Computed values

Within MS1, a film, in (101) orientation, of Mg<sub>4</sub>GaSn (about 11 Å thick ({111} on the underlying cubic axes)) (remark: doubtful) is found to have an electronic density of states near the Fermi level (within about 0.2 eV) of 0.466 states/eV per atom. Mg<sub>3</sub>Hg<sub>2</sub>Se<sub>5</sub> (I-4m2) was studied in HSE06, where its calculated widest band gap in the vicinity of the Fermi level equals 1.413 eV and its calculated highest occupied to lowest unoccupied eigenvalue gap equals 1.413 eV. Within PBEsol+D3, the (100) face of MgZnO<sub>2</sub> (Pna2<sub>1</sub>) (8.5 Å film) is found to have a valence band maximum below the vacuum level of 5.52 eV. Within r2SCAN, Co3PtCu8Al2 (Pm) is found to have an electronic density of states near the Fermi level (within about 0.4 eV) of 0.491 states/eV per atom, a spin polarization ratio near the Fermi energy of -39.05 % and a maximum local spin moment of 1.957 μB. Within LDA, a sheet of Zr2SSeTe2 (Pm) (4 layers) is found to have an electronic density of states near the Fermi level (within about 0.2 eV) of 0.194 states/eV per atom. The neutral point defect V<sub>O</sub> (next to 1 Hf, 1 Si and 1 Ti) in HfTiSi<sub>2</sub>O<sub>8</sub> (Immm) (48-atom cell) was studied in MGGAC, where its calculated widest band gap in the vicinity of the Fermi level equals 1.288 eV and its calculated highest occupied to lowest unoccupied eigenvalue gap equals 0.000 eV. A neutral S vacancy (next to 3 Nb) in PtNb2S4Se2 (C2/m) (27-atom cell) was studied in rVV10, where its electronic density of states near the Fermi level (within about 0.4 eV) equals 0.296 states/eV per atom. A neutral Pd vacancy in SrPdSn3 (I4mm) (25-atom cell, from the pure elements) was studied in PBEsol, where its energy of formation equals 1.50 eV. Within r2SCAN+D3(BJ), a two-dimensional crystal of beta-indium monoselenide (1 layer) is found to have a hole effective mass m<sub>h</sub>* harmonically averaged over directions of 4.084 m_0. Co5Pd (P-3m1) was studied in BLYP, where its electronic density of states near the Fermi level (within about 0.4 eV) equals 1.005 states/eV per atom, its spin polarization ratio near the Fermi energy equals -51.06 % and its maximum local spin moment equals 1.724 μB. Within PBEsol, YSc<sub>2</sub>Pd<sub>4</sub>Zn (R-3m) is found to have a mean atomic volume of 17.5 Å3/atom. Within r2SCAN, Mg<sub>5</sub>Rh<sub>2</sub>Pt (Pbam) is found to have a unit-cell parameter a of 5.507 Å, a cell parameter along the b axis of 10.78 Å and a unit-cell parameter c of 4.367 Å. Within HSE06, BaSc<sub>2</sub>S<sub>3</sub> (P-3m1) is found to have a calculated band gap of 0.00 eV. A sheet of BaSe2O5 (C2/c) (2 layers) was studied in rVV10 (remark: doubtful), where its hole effective mass m<sub>h</sub>* harmonically averaged over directions equals 3.648 m_0. Within PBEsol, the (100) face of TiPd<sub>3</sub> (I4/mmm) (5.8 Å film) is found to have an electronic density of states near the Fermi level (within about 0.2 eV) of 0.891 states/eV per atom. The point defect Sn<sub>Y</sub> in yttrium orthoaluminate perovskite (1 in 8) was studied in PBEsol, where its total spin magnetic moment of the cell equals 1 μB and its maximum local spin moment equals 0.229 μB. Within PBEsol, the (11-20) face of SrCaAu<sub>2</sub>Sn<sub>2</sub> (P-3m1) (9.6 Å film) is found to have a surface formation energy of 0.94 J/m2. SrMn2F6 (P-31m) was studied in r2SCAN+rVV10 (remark: doubtful), where its hole effective mass m<sub>h</sub>* harmonically averaged over directions equals 5.749 m_0. Within MACE-MPA-0 (machine-learned potential), Sr<sub>3</sub>InO (P6<sub>3</sub>/mmc) (remark: without LO-TO splitting) is found to have an ω<sub>max</sub>(Γ) of 381 cm⁻¹. Within HSE06, the neutral point defect Sb<sub>Cu</sub> in Zr<sub>5</sub>CuSb<sub>3</sub> (P6<sub>3</sub>/mcm) (36-atom cell, from the pure elements) (remark: doubtful: it includes the strain energy of another functional's geometry) is found to have an energy of formation of -0.93 eV. Within r2SCAN, the (100) surface of Ba2Ca2SbBiS (I4mm) (7.8 Å film) is found to have a ⟨d<sub>NN</sub>⟩ of 3.025 Å, a film thickness measured between the outermost atomic centers of 5.660 Å and a minimum distance between any two atoms of 2.634 Å. GeCu<sub>2</sub>O<sub>4</sub> (Fddd) was studied in HSE06, where its calculated widest band gap in the vicinity of the Fermi level equals 3.208 eV, its calculated highest occupied to lowest unoccupied eigenvalue gap equals 3.208 eV and its maximum local spin moment equals 0.763 μB. In experiments on GeCu2O4 (I41/amd), the ordered moment is 0.89 μB (for Cu, roughly, at 2 K, by neutron diffraction, on a powder). Within PBEsol, the (100) face of SbTeSe (C2/m) (18.8 Å film) is found to have a work function of 5.18 eV. Within AM05, Ba5CaMg4 (P4/mmm) is found to have an electronic density of states near the Fermi level (within about 0.2 eV) of 0.916 states/eV per atom.